Al6As5Sb in Pmm2 by r²SCAN → volume 24 Å³ per atom
HfGe in Fm-3m by r²SCAN → volume 20 Å³ per atom
SrPtGe3 in I4mm by PBEsol → volume 20 Å³ per atom
Fe6BGe2 in P-62m by PBEsol → volume 11 Å³ per atom
Cs2RbInF4 in P2/m by r²SCAN → volume 24 Å³ per atom
CrSi2 in P6422 by SevenNet-0 (machine-learned potential) → volume 12 Å³ per atom [experiment: volume 12.02 Å³/atom (diffraction)]
RuZr in R-3m by SCAN+rVV10 → volume 17 Å³ per atom [experiment: RuZr (Pm-3m): volume 17.16 Å³/atom (diffraction)]
ZrNb in Pm-3m by r²SCAN → volume 20 Å³ per atom
famatinite Cu3SbS4, -1% uniaxial strain parallel to [100] by r²SCAN → volume 19 Å³ per atom [experiment: unstrained Cu3SbS4 (I-42m): volume 19.49 Å³/atom (diffraction)]
InNbO3 in P4mm by r²SCAN (remark: doubtful: it relaxed to a cell whose proportions differ from the given one's by over 8%) → volume 16 Å³ per atom
Cs3K2AgSb2 in R-3m by TPSSh → volume 43 Å³ per atom
ordered Ga0.25Al0.75As0.25Sb0.75 in P3m1 by r²SCAN+SOC → volume 28 Å³ per atom
Ba5N2S2 in C2/m by mBEEF → volume 30 Å³ per atom
W2N (ditungsten nitride) in Pmmn by PBEsol → volume 12 Å³ per atom
La3Ga2 in I4/mmm, +1.5% biaxial strain in the (001) plane by HSEsol → volume 28 Å³ per atom
ordered Hf0.5Zr0.5SeTe in C2/m, biaxial ε∥ = -0.8%, (100) plane by r²SCAN+rVV10 → volume 28 Å³ per atom